Computed values

PBE+D3 run on tetragonal LaI2 [I4/mmm] finished: volume per atom = 36 Å³ per atom [experiment: volume 35.81 Å³/atom (diffraction)]
PBEsol run on Sn5Ge3 [P-43m] finished: volume per atom = 30 Å³ per atom
PBE run on FeNi2O4 [Fd-3m] (remark: doubtful) finished: volume per atom = 10 Å³ per atom
revTPSS run on MgCdB2C2 [Pmm2] finished: volume per atom = 11 Å³ per atom
PBE run on orthorhombic NiPdMnFe [Pmmm], -1% uniaxial strain along [010] finished: volume per atom = 13 Å³ per atom
PET-OMat-S (machine-learned potential) run on rhombohedral EuCO3 [R3m], at 12 GPa finished: volume per atom = 11 Å³ per atom
PBE run on Pb2Nb2O7 [Fd-3m], -2.4% biaxial strain in the (001) plane finished: volume per atom = 14 Å³ per atom
r2SCAN run on MgZn2Te3 [P3m1] finished: volume per atom = 30 Å³ per atom
PBE run on PtCu3 [Pm-3m] finished: volume per atom = 13 Å³ per atom
LDA run on cubic InF [Fm-3m] finished: volume per atom = 19 Å³ per atom
r2SCAN run on ScTlS2 [P63/mmc] finished: volume per atom = 23 Å³ per atom
PW91 run on tetragonal TiSiO4 [I-4] finished: volume per atom = 21 Å³ per atom
PBEsol run on antiperovskite InLa3C finished: volume per atom = 28 Å³ per atom
PBEsol run on orthorhombic Sn6S5Se [Amm2] finished: volume per atom = 23 Å³ per atom
MACE-MPA-0 (machine-learned potential) run on tetragonal SnHfMg2O6 [I4/m] finished: volume per atom = 12 Å³ per atom
GFN1-xTB (tight binding) run on zinc-blende GaP [F-43m] finished: volume per atom = 23 Å³ per atom [experiment: volume 20.24 Å³/atom (diffraction)]